Simulation summary

CdSb (Pbca), (010) surface plane, 12.4 Å film by HSE06 hybrid DFT -> ionization energy 4.77 eV
HfSSe, neutral S-on-Se antisite in a sheet, under +2.4% of biaxial strain in its plane, 36-atom cell by DFT (PBEsol) (remark: doubtful) -> ionization energy 6.05 eV
Ba2SrCaTi4O12 (I4/mmm) by r2SCAN meta-GGA (remark: doubtful: it includes the strain energy of another functional's geometry) -> energy of mixing from BaSrTi2O6 and BaCaTi2O6 in the P4/mmm structure 0.403 meV/atom
kagome FeGe, (10-10) surface plane, 14.3 Å film by DFT (PBE) -> net moment 0.80 μB/atom
ZrTaNbMo3C6 (Pm) by DFT (PBE) -> density of states within about 0.4 eV of the Fermi level 0.422 states/eV per atom
AuCu3-type YSn3 (Pm-3m), (111) surface plane, 5.4 Å film by DFT (PBEsol) (remark: doubtful) -> density of states within about 0.2 eV of the Fermi level 0.613 states/eV per atom
AlGa2P3 (Cmc2_1), (100) surface plane, 17.5 Å film by rSCAN (remark: doubtful: it includes the strain energy of another functional's geometry) -> surface energy 0.78 J/m2
ScVGe4 (F222), (110) surface plane, 4.3 Å film by DFT-LDA -> work function 4.20 eV
RuNi3N (C2/m), (010) surface plane, 11.8 Å film by DFT (PBE) -> mean distance to the nearest neighbour 1.876 Å, distance between the film's outermost nuclei 11.43 Å, shortest distance between two atoms 1.770 Å
ZrPdTe4 (C2/m) by MACE-MPA-0 (machine-learned potential) -> highest zone-centre vibration of the computed cell 164.8 cm⁻¹
SnSSe (P2_1/m) by PBE+D3(BJ) -> computed band gap 0.64 eV; vs expt.: SnSSe (alloy, P-3m1): band gap 1.59 eV (nanostructure, diffuse reflectance)
NbWS4 (Cm), sheet, 2 layers by DFT-LDA -> density of states within about 0.2 eV of the Fermi level 0.448 states/eV per atom
RuCuAl4 (P4/mmm), (101) surface plane, 13.4 Å film by r2SCAN meta-GGA -> work function 4.39 eV
Pb2SeTe (R-3m), (11-20) surface, 4.4 Å film by DFT (PBEsol) -> electron affinity 3.51 eV
Mg3SeO6 (R-3) by r2SCAN+rVV10 -> energy of formation -2.18 eV/atom
Ge3Si3N8 (R3), neutral Ge vacancy, 28-atom cell, from the pure elements by DFT (PBE) (remark: doubtful: it includes the strain energy of another functional's geometry) -> defect formation energy 7.15 eV
InGaAl2N4 (Pm), neutral In vacancy, 32-atom cell by DFT (PBEsol) -> mean outward shift of the defect site's first shell of neighbours 0.044 Å, largest shift of a host atom 0.156 Å
HfZrS4 (C2/m), nanosheet, 2 layers by r2SCAN+D3(BJ) -> computed band gap 1.48 eV
Cs2SnPbI6 (P4/m) by HSE06+D3(BJ) (remark: doubtful: it includes the strain energy of another functional's geometry) -> energy of mixing from CsSnI3 and CsPbI3 in the P4/mbm structure -0.606 meV/atom
VCr2AlO6 (R3) by HSEsol (remark: not the ground state) -> net moment 0.80 μB/atom
TiSi (Cmmm), neutral Ti vacancy, 32-atom cell, Ti-rich by DFT (PBEsol) -> defect formation energy 1.72 eV
GeSb2Te4 (R3m), nanosheet, 1 layer by HSE06 hybrid DFT (remark: doubtful) -> ionization energy 5.45 eV
Ga2AlP2As (Cm), (010) surface plane, 3.9 Å film by PBE0@PBE -> computed band gap 3.32 eV
4H-PbI2, nanosheet, 2 layers by PBEsol+D3(BJ) -> ionization energy 6.11 eV
InAlN2 (Pna2_1) by HSE06@PBE -> computed smallest direct gap 2.729 eV; vs expt.: Al0.5In0.5N (alloy, wurtzite, P63mc): optical gap 2.56 eV (film, sputtered on sapphire, degenerate n-type 10^20-10^21 cm-3, Burstein-Moss shifted)
PbSi2Ge3 (P3m1) by DFT (PBE) -> density of states within about 0.2 eV of the Fermi level 0.140 states/eV per atom
Sn2Ge2Se3S, nanosheet by rev-vdW-DF2 (remark: doubtful) -> ionization energy 4.86 eV
TaSiC2 (P63mc), In substituting for Si, 1 in 8 by DFT (PBEsol) -> lattice constant a 3.237 Å, lattice constant c 11.02 Å, mean distance from the doped site to its 4 nearest neighbours 2.172 Å, change in volume per atom 2.692 %
GeBi2Te4 (R-3m) by rev-vdW-DF2 -> lattice constant a 4.360 Å, lattice constant c 41.44 Å; vs expt.: a = 4.328, c = 41.358 Å (powder XRD)
Ga6PN5 (Cm) by DFT (PBEsol) -> lattice constant a 5.695 Å, lattice constant b 9.896 Å, lattice constant c 5.685 Å, density 5.701 g/cm³, mean distance to the nearest neighbour 1.979 Å, β of the conventional cell 109.2 °
Y3InP2N2 (P4/mmm) by SCAN (remark: doubtful: it includes the strain energy of another functional's geometry) -> energy of mixing from Y3InN4 and Y3InP4 in the Pm-3m structure 329.1 meV/atom
PtGe2 (Pnnm), (100) surface plane, 11.7 Å film by DFT (PBE) -> work function 4.72 eV